AlBP2 (#187) by rev-vdW-DF2 → calculated band gap 0.00 eV
2H-AlCuO2 (#194), at 15 GPa by GW (G0W0 from PBEsol) → calculated band gap 3.22 eV
rock-salt CsF (#225) by HSE06 → calculated band gap 7.16 eV; vs observed: band gap 9.9 eV (rocksalt)
ordered Sn0.25Ge0.25Si0.5O2 (#5), +2.4% biaxial strain in the (100) plane, other dimensions held by LDA (remark: doubtful: it relaxed to a cell whose proportions differ from the given one's by over 8%) → calculated band gap 3.08 eV
ordered ScGa0.5Al0.5O3 (#146) by PBEsol → calculated band gap 4.44 eV
AlGaO3 (#8), -2% biaxial strain in the (010) plane by HSE06@PBE → calculated band gap 5.02 eV; vs observed: AlGaO3 (alloy, R-3c): band gap 6.45 eV (film, XPS energy-loss onset)
CdGeBr6 (#146), on the lattice of CdSnBr6 by PBE+D3(BJ) → calculated band gap 1.32 eV
ordered In0.5Al0.5P (#160), on the lattice of GaAlP2 by HSE06@PBE → calculated band gap 1.79 eV; vs observed: In0.5Al0.5P (alloy, F-43m): smallest direct gap 2.69 eV (film, 5 K)
GeSi2N4 (#11), +2.4% uniaxial strain along [001], other dimensions held by PBE0@PBE → calculated band gap 5.40 eV
β-V2Zn2O7 (#12), -3.6% uniaxial strain along [100] by PBE0 → calculated band gap 4.09 eV
MoReS2Se2, sheet, -1.6% biaxial strain in its plane by PBEsol → calculated band gap 0.00 eV
CaZnPI (R3m) by HSE06@PBE → calculated band gap 2.54 eV
Ba2RuNbO6 (P4/mmm), +3% biaxial strain in the (110) plane by PBEsol → calculated band gap 0.00 eV
InGaO3 (R3c) by HSE06@PBE → calculated band gap 2.94 eV; vs observed: InGaO3 (β-Ga2O3 type, C2/m): band gap 3.3 eV (approximate)
TiMo5N6 (#164) by LDA → calculated band gap 0.00 eV
ordered MgSi0.5Ge0.5O3 (#146) by PBE0@PBE → calculated band gap 5.92 eV
RePdTe4 (#164), at 3 GPa by rev-vdW-DF2 → calculated band gap 0.00 eV
Cu3Co (#166) by MS2 → calculated band gap 0.00 eV
AgCuCd (Imma) by PBEsol → calculated band gap 0.00 eV
ordered K0.5Na0.5Cl (#164) by LDA → calculated band gap 4.95 eV
CuPt-ordered Ga2PAs (R3m), +3% uniaxial strain along [0001] by GW (G0W0 from PBE) → calculated band gap 1.24 eV; vs observed: unstrained Ga2PAs (alloy, F-43m): band gap 2.0 eV (300 K)
ordered In0.875Ga0.125Te0.125Se0.875 (#156) by HSE06@PBE → calculated band gap 0.63 eV
InTe (#194), at 2 GPa by HSE06@PBE → calculated band gap 0.59 eV; vs observed: InTe (P63/mmc): band gap 2.1 eV (film, 1 layer, scanning tunnelling spectroscopy)
cristobalite-type GeO2 (#92), +1.6% biaxial strain in the (110) plane by HSE06@PBE → calculated band gap 5.30 eV; vs observed: unstrained GeO2 (rutile, P42/mnm): band gap 4.68 eV (10 K, optical absorption)